DFT results

Calculations on ZrNiSi2 (Pmn21, #31) (uniaxial strain ε = +1.5% along [001]) with PET-OMat-S (machine-learned potential) yield a cell volume per atom of 14.6 Å3/atom. Calculations on W2VN3 (Pmn21) with GGA-PBE yield a cell volume per atom of 9.8 Å3/atom. With vdW-DF-cx, we obtain for HfZrCl8 (P2, #3) (pressure: 8 GPa) a cell volume per atom of 20.7 Å3/atom. With rVV10, we obtain for TaWS2Se2 (P3m1, #156) ((0001)-plane biaxial strain: -0.75%) a cell volume per atom of 20.5 Å3/atom. Calculations on CdSiN2 (R3m, #160) with r2SCAN+rVV10 yield a cell volume per atom of 12.1 Å3/atom. Calculations on CaCdTe2Se8 (I-4, #82) (pressure: 4 GPa) with GGA-PBEsol yield a cell volume per atom of 24.5 Å3/atom. With GGA-PBEsol, we obtain for Ni2InAl3 (Fmm2) a cell volume per atom of 14.8 Å3/atom. When SiO2 (C2221) is measured, the volume is 15.08 Å³/atom (diffraction). Calculations on orthorhombic tridymite (SiO2) (C2221, #20) with non-SCC DFTB (tight binding) yield a cell volume per atom of 13.9 Å3/atom. Calculations on TaReMo2P4 (Pmm2, #25) ((001)-plane biaxial strain: -1%) with GGA-PBE yield a cell volume per atom of 14.6 Å3/atom. Calculations on YRh2Si2 (I4/mmm) with r²SCAN yield a cell volume per atom of 16.3 Å3/atom. Measurements on SrO (Fm-3m) find a volume of 14.99 Å³/atom (diffraction). With LDA, we obtain for SrO (P63/mmc, #194) (initially wurtzite) a cell volume per atom of 19.4 Å3/atom. As measured, TlFeO3 (Pnma) has a volume of 11.28 Å³/atom (diffraction). Calculations on TlFeO3 (R-3c, #167) with GGA-PBE yield a cell volume per atom of 11.3 Å3/atom. With WC, we obtain for Mg2ZrO4 (Fd-3m, #227) a cell volume per atom of 11.6 Å3/atom. Calculations on W4S5Se3 (Pm, #6) with GFN1-xTB (tight binding) (remark: doubtful: it relaxed to a cell whose proportions differ from the given one's by over 8%) yield a cell volume per atom of 17.7 Å3/atom. Measurements on Zr5Si3 (P63/mcm) find a volume of 18.71 Å³/atom (diffraction). Calculations on Mn5Si3-type Zr5Si3 (P63/mcm) with SevenNet-l3i5 (machine-learned potential) yield a cell volume per atom of 19.4 Å3/atom. Calculations on RbGd2Si4 (Ima2, #46) with PBE+U yield a cell volume per atom of 25.5 Å3/atom. With GGA-PBE, we obtain for Pr11Mn4Hg9 (Cmmm, #65) a cell volume per atom of 26.7 Å3/atom. With GGA-PBE, we obtain for Ba2Ti2N3F3 (Cm, #8) a cell volume per atom of 15.1 Å3/atom. Calculations on Sn7ZnO8 (Cm, #8) (uniaxial strain ε = +1% along [100]) with rev-vdW-DF2 yield a cell volume per atom of 17.2 Å3/atom. With MACE-MPA-0 (machine-learned potential), we obtain for InGa3O6 (Cm, #8) a cell volume per atom of 11.8 Å3/atom. In experiments on unstrained NiSi (Pnma), the volume is 12.10 Å³/atom (diffraction). With GGA-PBEsol, we obtain for MnP-type NiSi ((001)-plane biaxial strain: +1.6%) a cell volume per atom of 12.0 Å3/atom. Calculations on MoNiSi4 (R-3m, #166) (pressure: 2 GPa) with GGA-PBEsol yield a cell volume per atom of 14.1 Å3/atom. With LDA, we obtain for Sn2Zn5S6Se (R3m) a cell volume per atom of 21.9 Å3/atom. In experiments on unstrained YAlO3 (P63/mmc), the volume is 12.34 Å³/atom (diffraction). With GGA-PBEsol, we obtain for YAlO3 (R-3c, #167) ((0001)-plane biaxial strain: +1%) a cell volume per atom of 10.2 Å3/atom. In experiments on NiAl (Pm-3m), the volume is 11.96 Å³/atom (diffraction). Calculations on NiAl (R-3m, #166) (initially C2/m) with PET-OMAD-S (machine-learned potential) yield a cell volume per atom of 12.2 Å3/atom. With PBE+D3(BJ), we obtain for Sb4SSeTe4 (C2/m, #12) (pressure: 4 GPa) a cell volume per atom of 27.0 Å3/atom. With rigid-ion Morse (force field), we obtain for GeSi3O8 (P3m1) a cell volume per atom of 17.9 Å3/atom. With PET-OMat-S (machine-learned potential), we obtain for CaMnN2 (P63/mmc) a cell volume per atom of 10.9 Å3/atom. As measured, BaNbO3 (Pm-3m) has a volume of 13.18 Å³/atom (diffraction). With PET-OMAD-S (machine-learned potential), we obtain for cubic perovskite BaNbO3 (Pm-3m) a cell volume per atom of 13.6 Å3/atom. Experiment gives unstrained PbTiO3 (P4mm) a volume of 12.68 Å³/atom (298 K, diffraction). With GGA-PBE, we obtain for tetragonal perovskite PbTiO3 ((001)-plane biaxial strain: +1.5%) (remark: doubtful: it relaxed to a cell whose proportions differ from the given one's by over 8%) a cell volume per atom of 14.0 Å3/atom. Calculations on ZnHgTe2 (R3m, #160) ((0001)-plane biaxial strain: +2%) with Stillinger-Weber (force field) yield a cell volume per atom of 31.5 Å3/atom. Calculations on Bi2O2BrI (P4mm, #99) with PBE+D3(BJ) yield a cell volume per atom of 22.7 Å3/atom.